With PET-OMat-S (machine-learned potential), we obtain for Zn$_{3}$Pt$_{12}$Cr in P4/mmm (-1% (001) biaxial strain) an elastic strain energy of 1.850 meV atom⁻¹ and a half-trace of the in-plane stress tensor (compression negative) of -2.083 GPa.
Calculations on W$_{2}$MoSe$_{3}$Te$_{3}$ in P3m1 with SCAN+rVV10 yield a mean atomic volume of 23.0 A^3/atom.
Calculations on SiGeO$_{4}$ in I$\bar{4}$ with SCAN0 yield a calculated band gap of 7.87 eV.
With hybrid DFT (HSE06), we obtain for TlCaO$_{6}$I in P312 an enthalpy of formation of -1.11 eV atom⁻¹.
Calculations on Ir$_{4}$P$_{4}$Se$_{3}$S in R3 with DFT (r2SCAN) yield an electron effective mass of 0.63 m0.
With MS2, we obtain for Ga4NP3 in P3m1 a calculated band gap of 0.00 eV.
With hybrid DFT (HSE06), we obtain for SnCdGeO$_{5}$ in C2/c a calculated minimum direct band gap of 3.440 eV.
Calculations on PtZrSe$_{2}$Te$_{2}$ in P$\bar{3}$m1 with r2SCAN+rVV10 yield an average DOS within approximately ±0.2 eV of the Fermi level of 0.198 states/eV per atom.
With rVV10, we obtain for GaSeS in P$\bar{1}$ (remark: without LO-TO splitting) an ω$_{max}$(Γ) of 381 cm⁻¹.
With DFT-PBEsol, we obtain for PbGe$_{3}$ in P$\bar{4}$m2 an average DOS within approximately ±0.2 eV of the Fermi level of 0.119 states/eV per atom.
With DFT (r2SCAN), we obtain for BiAlBa$_{6}$Sb in P$\bar{6}$ a density ρ of 4.978 g/cm3, an average nearest-neighbor distance of 3.607 Å, an a-axis lattice constant of 9.204 Å, a cell parameter along the c axis of 5.372 Å and an avg. NN distance at the Al site (9 neighbors) of 3.666 Å.
With r2SCAN+D3(BJ)-ATM, we obtain for C$_{2}$H$_{5}$N$_{11}$O$_{2}$ in P$\bar{1}$ (at p = 3 GPa) a mean atomic volume of 9.0 A^3/atom. Experiment gives C2H5N11O2 (P-1) at ambient pressure a volume of 10.44 Å³/atom (153 K, diffraction).
With PET-OMat-S (machine-learned potential), we obtain for SnPb2STe2 in P-3m1 a bulk modulus of 42 GPa.
Calculations on AlGa$_{5}$N$_{2}$As$_{4}$ in P3m1 with PET-MAD-S 1.6 (machine-learned potential) (remark: without LO-TO splitting) yield an ω$_{max}$(Γ) of 634 cm⁻¹.
Calculations on ruthenium (Ru) (ε$_{biax}$ = +1.6% in the (0001) plane, all other strains zero) with SCAN yield an average DOS within approximately ±0.2 eV of the Fermi level of 0.768 states/eV per atom, a Fermi-surface average of v$_{F}$ of 6.970 10⁵ m/s, an elastic strain energy of 16.17 meV atom⁻¹ and a half-trace of the in-plane stress tensor (compression negative) of 11.86 GPa.
Calculations on Cu$_{15}$Co in P$\bar{6}$m2 with PBEsol+DMFT yield a largest local d moment surviving at long times in the paramagnet of 0.924 μ_B, a maximum short-time (τ = 0) d-shell moment of 1.564 μ_B and a quasi-particle mass in units of the bare band mass of 1.506.